Computed values

We ran DFT-PBEsol on MgHgAl4O8 [F-43m] and found that its formation enthalpy is -2.7 eV/atom. When ideal β-cristobalite germania is calculated with DFT-PBEsol, the formation enthalpy is -1.5 eV/atom. When GeO2 (hexagonal, P3121) is measured, the formation enthalpy is -551 kJ/mol, or -1.904 eV/atom (298 K). When a freestanding sheet of BiSbI6 is calculated with DFT-PBE, the frequency of the lowest Γ-point optical mode (negative values denote imaginary frequencies) is 26.35 cm^-1. We ran PET-OMat-S (machine-learned potential) on Rb2WBr6 [No. 225] and found that its volume per atom is 35 A^3/atom. When it is measured, the volume is 32.06 Å³/atom (diffraction). We ran DFT-r2SCAN on RbLi2PbSe4 [No. 107] (remark: doubtful) and found that its near-Fermi-level density of states (DOS, window half-width ≈ 0.2 eV) is 0.204 states/eV per atom. We ran WC on MnZnSeTe [No. 156] (remark: not the ground state) and found that its magnetization M is 1.2 μ_B/atom. We ran DFT-r2SCAN on a sheet of SnSe and found that its frequency of the lowest Γ-point optical mode (negative values denote imaginary frequencies) is 49.83 cm^-1. When Ce3ZrO8 [No. 15] is calculated with DFT-PBEsol, the density is 6.998 g/cc, the average nearest-neighbor distance is 2.199 Å, the lattice parameter along the a axis is 10.64 Å, the b-axis lattice constant is 10.69 Å, the unit-cell parameter c is 5.339 Å and the β (conventional cell) is 90.35 °. When K2CuAs [No. 63] (at p = 4.5 GPa) is calculated with DFT-PBE (remark: without LO-TO splitting), the top zone-centre optical mode is 297 cm^-1. When matlockite-type SrFCl [No. 129] is calculated with HSE06@PBE, the calculated energy gap is 7.3 eV. We ran DFT-PBE on PtAg3 [No. 221] (biaxial ε∥ = +2.25%, (001) plane) and found that its frequency of the lowest Γ-point optical mode (negative values denote imaginary frequencies) is 91.95 cm^-1. We ran rSCAN on Sr3AlNbO7 [No. 107] (remark: doubtful: it includes the strain energy of another functional's geometry) and found that its formation enthalpy is -3.2 eV/atom. We ran PET-OMat-S (machine-learned potential) on Zn2Si2C3 [R3m] and found that its formation enthalpy is 0.4 eV/atom. We ran DFT-PBEsol on LaYIn2O6 [No. 123] (at p = 1.5 GPa) and found that its calculated energy gap is 1.6 eV. When HfTiGe2Si2 [F222] is calculated with DFT-PBEsol, the volume per atom is 16 A^3/atom. When mullite-type Bi2Al4O9 (+1% [010] uniaxial strain) is calculated with DFT-PBE, the lattice parameter along the a axis is 7.770 Å, the b-axis lattice constant is 8.324 Å, the unit-cell parameter c is 5.756 Å, the density is 5.975 g/cc, the average nearest-neighbor distance is 1.872 Å and the shortest bond length from Bi to its first coordination sphere is 2.176 Å. When Bi2Al4O9 (Pbam) is measured, a = 7.712, b = 8.112, c = 5.708 Å (diffraction, on the paper's own axes). When unstrained Bi2Al4O9 (Pbam) is measured, the density is 6.12 g/cm³. When VNbAs2Cl2 [No. 10] is calculated with DFT-PBEsol (remark: doubtful: the average over energy may be far from the value at the Fermi level itself, and can even change the other way), the near-Fermi-level density of states (DOS, window half-width ≈ 0.4 eV) is 0.440 states/eV per atom. We ran DFT-PBE on AgScSe2 [I41/amd] (-2% uniaxial strain along [110]) and found that its total energy per atom referenced to zero strain is 1.532 meV per atom and its uniaxial normal stress (compression negative) is -1.069 GPa. We ran PET-OMat-S (machine-learned potential) on NbRhCo2 [No. 123] and found that its B0 is 222 GPa. We ran DFT-PBE on Co3Rh [No. 187] and found that its near-Fermi-level density of states (DOS, window half-width ≈ 0.2 eV) is 1.036 states/eV per atom, its avg. Fermi velocity vF is 3.107 10⁵ m/s, its spin polarization near EF is -30.38 % and its highest spin moment of any atom is 1.791 μB. When rock-salt lanthanum nitride [No. 225] is calculated with MACE-MPA-0 (machine-learned potential), the volume per atom is 19 A^3/atom. In the lab, it shows a volume of 18.30 Å³/atom (diffraction). When W2Mo2SSe7 [No. 156] is calculated with DFT (LDA) (remark: doubtful: it includes the strain energy of another functional's geometry), the formation enthalpy is -0.7 eV/atom. We ran vdW-DF-cx on HfVO4 [No. 115] (keeping the HfSnO4 lattice) and found that its magnetization M is 0.2 μ_B/atom. When GeSi2 [No. 8] is calculated with DFT-PBE, the calculated energy gap is 0.4 eV.